First-principles data

| Formula | Symmetry | System | Method | Remark | Result | experiment |
|---|---|---|---|---|---|---|
| Mo2Nb | No. 164 | - | DFT-r2SCAN | - | lattice parameter a 4.503 Å; c 2.790 Å; crystal density 9.652 g/cm³; average nearest-neighbor distance ⟨dNN⟩ 2.756 Å; d_min(Mo–first shell) 2.750 Å; longest Mo–X distance (X = first-shell neighbor) 2.790 Å | - |
| Ge2InSbTe5 | No. 156 | +3% strain along [1-100], no Poisson relaxation | rVV10 | - | average nearest-neighbor distance ⟨dNN⟩ 2.971 Å; d_min(Sb–first shell) 3.046 Å; longest Sb–X distance (X = first-shell neighbor) 3.257 Å | - |
| TaSbO5 | No. 107 | at a pressure of 5 GPa | PET-OMAD-S (machine-learned potential) | - | mean atomic volume 18 Å3/atom | - |
| wurtzite indium arsenide | No. 186 | - | DFT-PBEsol | - | mean atomic volume 28 Å3/atom | InAs (F-43m): volume 27.79 Å³/atom (diffraction) |
| tistarite (titanium(III) oxide) | - | - | DFT (LDA) | doubtful | DOS within ~0.2 eV of EF 0.433 states/eV per atom | - |
| InYAg2Te4 | No. 82 | - | DFT (LDA) | - | lattice parameter a 6.383 Å; c 13.07 Å; crystal density 5.800 g/cm³; average nearest-neighbor distance ⟨dNN⟩ 2.756 Å | - |
| Mo2Se3Te | No. 156 | under biaxial strain of +2.4% in the (0001) plane, other dimensions fixed | GLLB-SC | - | electron band mass 0.63 mₑ | - |
| Ga2NP | R3m | - | PET-OMat-S (machine-learned potential) | - | mean atomic volume 16 Å3/atom | - |
| sodium silicide | No. 15 | under biaxial strain of +2.4% in the (001) plane, other dimensions fixed | DFT-PBEsol | - | electron band mass 0.28 mₑ | - |
| Ga2Sc3YN6 | No. 25 | - | DFT-PBE | - | electron band mass 0.38 mₑ | - |
| α-ThSi2-type LaSi2 | I41/amd | - | PET-MAD-S 1.6 (machine-learned potential) | - | mean atomic volume 22 Å3/atom | - |
| Hf | Fm-3m | - | LAK | - | DOS within ~0.2 eV of EF 1.202 states/eV per atom; Fermi-surface average of vF 4.535 10⁵ m/s; ħω_p (directional average) 5.489 eV; (ρλ)_avg over directions 8.294 10⁻¹⁶ Ω m² | - |
| Cd2PI | R3m | +1.5% biaxial strain in the (0001) plane | PBE+D3(BJ) | - | mean atomic volume 32 Å3/atom | - |
| Ba2MgCl6 | P-3m1 | - | AM05 | - | electron band mass 0.51 mₑ | - |
| Ga2InN3 | No. 186 | - | PET-OMat-S (machine-learned potential) | - | mean atomic volume 13 Å3/atom | - |
| Nb2TiN3 | P2/m | - | PET-OMat-S (machine-learned potential) | - | K0 270 GPa | - |
| GaInHgSe4 | No. 39 | at a pressure of 1 GPa | HSE06@PBE | - | calculated bandgap energy 1.1 eV | - |
| Bi2AlGa | No. 156 | -1.5% [0001] uniaxial strain | DFT-PBEsol | - | DOS within ~0.2 eV of EF 0.044 states/eV per atom; strain energy Es 1.787 meV/atom; uniaxial stress σ (positive in tension) -1.179 GPa | - |
| zirconium diselenide | - | two-dimensional crystal | DFT-PBE | - | softest optical mode frequency at q = 0 (negative if unstable) 94.40 cm⁻¹ | - |
| GaCuSiO4 | No. 9 | biaxially strained by -1.5% in the (001) plane | optB88-vdW | - | electron band mass 1.39 mₑ | - |
| YIr | Pm-3m | on the lattice of LuIr | rVV10 | - | C44 69.25 GPa | - |
| YLaSb2 | No. 123 | - | DFT (LDA) | - | softest optical mode frequency at q = 0 (negative if unstable) 62.20 cm⁻¹ | - |
| Fe3Ru3Sc2C2 | No. 115 | - | PET-OMat-S (machine-learned potential) | - | ΔHf -0.2 eV/atom | - |
| SnCsCl2Br | No. 123 | biaxially strained by +2% in the (001) plane | HSE06@PBE | - | calculated min. direct gap 1.363 eV | unstrained SnCsCl2Br (alloy, Pm-3m): band gap 2.42 eV (diffuse reflectance) |